{"formula": "trigonal Mo₂ReS₈W", "sg": "P3m1, trigonal", "xc": "PBE+D3(BJ)", "cell parameter a [Å]": 3.149, "c-axis lattice parameter [Å]": 24.01, "calculated density [g/cm3]": 6.592, "nearest-neighbor distance averaged over all atoms [Å]": 2.400, "shortest W–neighbor distance in the first coordination shell [Å]": 2.407, "d_max from W to its first coordination shell [Å]": 2.408}
{"formula": "orthorhombic Ag₂BaTe₄Zr", "sg": "Cmm2, orthorhombic", "case": "+3% strain applied along the [100] axis", "xc": "DFT (r2SCAN)", "energy difference ΔE with respect to the unstrained lattice [meV per atom]": 2.468, "σ (uniaxial, tension positive) [GPa]": 0.739}
{"formula": "hexagonal C₂CdSnTi₄", "sg": "P-6m2, hexagonal", "case": "(0001) in-plane biaxial strain of +2.4%, no out-of-plane cell relaxation", "xc": "DFT (PBE)", "computed electronic band gap [eV]": 0.00}
{"formula": "cubic ordered Ge₀.₅Si₂.₅N₄", "sg": "F-43m, cubic", "xc": "PET-OMAD-S (machine-learned potential)", "V/N [Å^3/atom]": 8.5}
{"formula": "hexagonal CGe₂Pb", "sg": "P-6m2, hexagonal", "xc": "PET-OMAD-S (machine-learned potential)", "remark": "without LO-TO splitting", "ω_max(Γ) [cm⁻¹]": 616}
{"formula": "orthorhombic lithium aluminum telluride", "sg": "Amm2, orthorhombic", "xc": "PBE+D3(BJ)", "average Fermi velocity [10⁵ m/s]": 6.603}
{"formula": "tetragonal Se₄SnZr", "sg": "I-4, tetragonal", "xc": "DFT (LDA)", "CBM effective mass [m0]": 0.68}
{"formula": "La4BiSb3", "sg": "Pm-3m", "case": "-1.5% uniaxial strain along [001]", "xc": "DFT (r2SCAN)", "calculated density [g/cm3]": 6.645, "nearest-neighbor distance averaged over all atoms [Å]": 3.244, "shortest Bi–neighbor distance in the first coordination shell [Å]": 3.244, "d_max from Bi to its first coordination shell [Å]": 3.299, "average transverse strain [%]": 0.174}
{"formula": "monoclinic N₃Sc₂Y", "sg": "C2/m, monoclinic", "case": "-1.5% strain applied along the [010] axis", "xc": "DFT (PBE)", "electronic density of states near the Fermi level (within about 0.4 eV) [states/eV per atom]": 0.040}
{"formula": "hcp copper", "xc": "DFT (r2SCAN)", "electronic density of states near the Fermi level (within about 0.2 eV) [states/eV per atom]": 0.311}
{"formula": "monoclinic AlGa₅N₄P₂", "sg": "Cm, monoclinic", "case": "+1% isotropic strain within the (001) plane", "xc": "DFT (PBE)", "cell parameter a [Å]": 12.86, "cell parameter along the b axis [Å]": 3.457, "c-axis lattice parameter [Å]": 8.117, "calculated density [g/cm3]": 4.729, "nearest-neighbor distance averaged over all atoms [Å]": 2.038, "shortest Ga–neighbor distance in the first coordination shell [Å]": 1.958}
{"formula": "trigonal CdSSeZn", "sg": "P3m1, trigonal", "case": "+1.2% strain applied along the [0001] axis", "xc": "WC", "computed lowest direct bandgap [eV]": 0.502, "observed": "Cd0.5Zn0.5S0.5Se0.5 (wurtzite, P63mc): band gap = 2.43 eV (film, 300 K, optical transmission)"}
{"formula": "orthorhombic Ge₂O₆TiZr", "sg": "Pmm2, orthorhombic", "xc": "DFT (PBEsol)", "CBM effective mass [m0]": 0.44}
{"formula": "tetragonal Al₂FeLuO₆", "sg": "P4/mmm, tetragonal", "case": "at 2.5 GPa", "xc": "SCAN", "total magnetic moment per atom [Bohr magnetons per atom]": 0.50}
{"formula": "trigonal CrNiSe₂", "sg": "P-3m1, trigonal", "case": "at 5 GPa", "xc": "PET-OMat-S (machine-learned potential)", "V/N [Å^3/atom]": 15.8}
{"formula": "Sc5InN6", "sg": "P4/mmm", "xc": "GW (G0W0 from PBE)", "computed lowest direct bandgap [eV]": 1.082}